DFT results

[r²SCAN] B2 AgCd: DOS within ~0.2 eV of EF = 0.244 states/eV per atom, ⟨vF⟩ = 15.11 10⁵ m/s
[r²SCAN] CoNi3Si8 in Cmmm, (001)-plane biaxial strain: +3%: DOS within ~0.4 eV of EF = 0.220 states/eV per atom
[GGA-PBEsol] SnPtS2Se2, sheet, +2% uniaxial strain in its plane, at right angles to a shortest lattice vector, other dimensions held (remark: doubtful): VBM depth below vacuum = 5.4 eV
[PBE+D3(BJ)] Li3CuB4C4 in P2/m (remark: doubtful: it includes the strain energy of another functional's geometry): formation energy from the elements = -0.3 eV/atom
[MACE-MPA-0 (machine-learned potential)] Ta2NbWC4 in P-6m2, -1% biaxial strain in the (0001) plane: average volume per atom = 11 Å³/atom
[GGA-PBE] HfSn3O8 in Pmm2, in the unit cell of HfZr3O8: calculated direct gap Eg,dir = 1.652 eV
[PBE+D4] CuAu-ordered In0.5Ga0.5Sb (remark: doubtful: it includes the strain energy of another functional's geometry): energy difference ΔE with respect to the R-3m phase = -70.12 meV per atom
[rev-vdW-DF2] Ge-IV, (111)-plane biaxial strain: -1%: calculated VBM–CBM gap = 0.0 eV
[LDA] L11 NiCu, under uniaxial strain of -1.6% in the [1-100] direction: ⟨vF⟩ = 3.736 10⁵ m/s, energy relative to the unstrained structure = 2.564 meV per atom
[vdW-DF-cx] WVSe4 in P-6m2, under uniaxial strain of -2.25% in the [1-100] direction: magnetization M = 0.1 μ_B/atom
[r²SCAN] Hf2Zr4C3N3 in Cm: formation energy from the elements = -1.6 eV/atom
[r²SCAN] In4Ga3PAs6 in R3m, uniaxially strained by -1.5% along [0001], zero transverse strain: calculated VBM–CBM gap = 0.3 eV
[HSE06@PBE] SnSi2Ge3 in Cc, +1.5% biaxial strain in the (001) plane, other dimensions held: calculated VBM–CBM gap = 0.8 eV
[GGA-PBEsol] GaAlP2 in R3m, on the lattice of GaAlAs2 (remark: doubtful): total (electronic + ionic) dielectric constant = 13
[HSEsol] ordered BaZr0.5Ti0.5O3 in Amm2, (100)-plane biaxial strain: +2%: calculated direct gap Eg,dir = 4.877 eV
[GGA-PBE] TaNb3S8 in P2/m, -0.75% biaxial strain in the (001) plane: calculated VBM–CBM gap = 0.0 eV
[HSE03] Tl4PbI6 in Pbam: calculated VBM–CBM gap = 2.6 eV; vs measured: band gap = 2.35 eV (295 K, optical absorption edge)
[LDA] Zr2TiWSi4 in Pmm2: average volume per atom = 16 Å³/atom
[PBE+D3(BJ)] WMo2ReSe8 in P-6m2, +2% biaxial strain in the (0001) plane: largest local spin magnetic moment μ_spin = 0.421 Bohr magnetons, energy relative to the unstrained structure = 6.669 meV per atom, average in-plane stress (tensile positive) = 3.004 GPa
[LDA] TlInAsBr in Fmmm (remark: without LO-TO splitting): highest-frequency Γ mode without LO–TO splitting = 213 1/cm
[LDA] Li5AgCl6 in C2/m, (010)-plane biaxial strain: -2%: average volume per atom = 16 Å³/atom
[PBE+D3(BJ)] NbReS4 in R3m, at 1.5 GPa: DOS within ~0.2 eV of EF = 0.593 states/eV per atom, spin polarization near EF = 14.68 %, largest local spin magnetic moment μ_spin = 0.253 Bohr magnetons
[GGA-PBEsol] Li2AuGa in F-43m, external pressure of 10 GPa: average volume per atom = 13 Å³/atom; vs measured: Li2AuGa (F-43m) at ambient pressure: volume = 14.81 Å³/atom (diffraction)
[GGA-PBE] Nb2TiCrN4 in P2/m: crystal density = 7.074 g/cm^3, mean NN distance = 2.122 Å, unit-cell parameter a = 5.239 Å, lattice constant b = 3.039 Å, cell parameter along the c axis = 5.336 Å, β angle of the conventional unit cell = 109.2 deg
[GGA-PBEsol] Fe3CoB2 in Fmm2: DOS within ~0.2 eV of EF = 0.722 states/eV per atom, spin polarization near EF = 1.70 %, largest local spin magnetic moment μ_spin = 1.724 Bohr magnetons
[vdW-DF-cx] LaB2C2 in P4/mbm, +1.5% uniaxial strain along [110], other dimensions held: DOS within ~0.2 eV of EF = 0.200 states/eV per atom
[GFN1-xTB (tight binding)] CuPt-ordered In0.5Al0.5P in R3m: ΔE relative to the P3m1 ordered structure (17% unlike pairs) = -106.3 meV per atom
[MACE-MPA-0 (machine-learned potential)] PbCdSe2 in P3m1 (remark: without LO-TO splitting): highest-frequency Γ mode without LO–TO splitting = 154 1/cm
[SevenNet-0 (machine-learned potential)] ordered ZrSe1.2Te0.8 in P3m1 (remark: doubtful: it includes the strain energy of another functional's geometry): formation energy from the elements = -1.1 eV/atom
[GGA-PBE] HfVO4 in Pmn2_1 (remark: doubtful: it includes the strain energy of another functional's geometry): formation energy from the elements = -2.8 eV/atom
[PET-OMat-S+D3(BJ) (machine-learned potential)] WMo3S8 in Imm2: average volume per atom = 18 Å³/atom
[PET-OMat-S (machine-learned potential)] V3In2N in P4_132: average volume per atom = 14 Å³/atom